First-principles data

crystal & space group & case & functional & remark & result & observed \\
\hline
HfNiGe2 & Pmn21 & +3% biaxial strain in the (100) plane & PET-OMAD-S (machine-learned potential) & - & volume 16.2 Å³ per atom & - \\
HgMn2S2Te & Imm2 & - & HLE16 & not the ground state; doubtful & mean electron effective mass 1.50 electron masses & - \\
ReRuFeAl & F-43m & - & MACE-MPA-0 (machine-learned potential) & - & shear modulus (Hill average) 33.64 GPa; Young's modulus (Hill average) 96.31 GPa; elastic constant C11 235.8 GPa; elastic constant C12 234.1 GPa; elastic constant C44 108.1 GPa; Poisson's ratio (Hill average) 0.432 & - \\
As2CuSb & I-42d & (001)-plane biaxial strain: +1.5% & DFT-r2SCAN & - & strain normal to the (001) plane -1.601 % & - \\
Cu2Ga4S6IBr & P1 & at 3 GPa & DFT-r2SCAN & - & calculated band gap 1.39 eV & - \\
pyrite-type PdSe2 & - & - & r²SCAN+D3(BJ) & - & volume 19.8 Å³ per atom & PdSe2 (Pbca): volume 21.20 Å³/atom (diffraction) \\
HgSSi & P3m1 & - & rev-vdW-DF2 & - & shear modulus (Hill average) 8.51 GPa; Young's modulus (Hill average) 22.82 GPa; elastic constant C11 72.62 GPa; elastic constant C12 15.70 GPa; elastic constant C13 8.33 GPa & - \\
As4Ca3Hg2 & C2/m & - & PET-OMat-S (machine-learned potential) & - & lowest optical phonon at the zone centre (negative if imaginary) 40.92 cm⁻¹ & - \\
Ge4MoNi2Zr & P4mm & - & DFT-r2SCAN & - & volume 15.1 Å³ per atom & - \\
CuNb & Pm-3m & - & WC & - & density of states within about 0.2 eV of the Fermi level 0.662 states/eV per atom; mean Fermi velocity 4.133 10⁵ m/s & - \\
AgCo2Cu & R-3m & ++−− spin pattern & MS-B86bl & - & net magnetic moment 0.00 μB per atom & - \\
Mn3O & P6322 & on the lattice of Mn3N & DFT-HSE06 & - & largest spin moment on one atom 3.289 μB & - \\
Ga2LaPt & Cmmm & - & DFT-HSE06 & - & calculated band gap 0.00 eV & - \\
Ge2SbTe2Se & Pm & - & MN15-L & - & density of states within about 0.4 eV of the Fermi level 0.214 states/eV per atom & - \\
C8H6F4 & P-1 & - & DFT (LDA) & doubtful & mean electron effective mass 2.18 electron masses & - \\
MgMnSi & P4/nmm & - & AM05+SOC & - & density of states within about 0.2 eV of the Fermi level 0.519 states/eV per atom; largest spin moment on one atom 1.800 μB; largest orbital moment on one atom, in size 0.025 μB & - \\
α-O7P2Sn2 & - & - & DFT-PBEsol & - & volume 15.1 Å³ per atom & O7P2Sn2 (P-1): volume 15.19 Å³/atom (293 K, diffraction) \\
NbSe4Ti & Cmmm & - & DFT-r2SCAN & - & formation energy -0.97 eV per atom & - \\
Co3NbSi2 & P4/mmm & at the lattice parameters of NbCo3Al2 & DFT-PBEsol & - & mean distance to the nearest neighbour 2.422 Å; mean distance from the Si site to its 8 nearest neighbours 2.384 Å & - \\
Br3F & Cmc2_1 & under an applied pressure of 4 GPa & DFT (LDA) & - & mean electron effective mass 0.46 electron masses & - \\
CrMn6Ti5 & Immm & under an applied pressure of 7.5 GPa & DFT-r2SCAN & - & density of states within about 0.4 eV of the Fermi level 0.892 states/eV per atom & - \\
CuHfTi & P4/nmm & (110)-plane biaxial strain: +1.5% & DFT-PBEsol & - & density of states within about 0.2 eV of the Fermi level 0.617 states/eV per atom; energy relative to the unstrained cell 4.223 meV/atom; mean in-plane stress, positive in tension 2.783 GPa & - \\
KTlZn2As2 & P-3m1 & on the lattice of KTlZn2P2 & vdW-DF-cx & - & calculated band gap 0.33 eV & - \\
B3Nb2 & Cmcm & - & PET-MAD-S 1.6 (machine-learned potential) & - & formation energy -0.84 eV per atom & - \\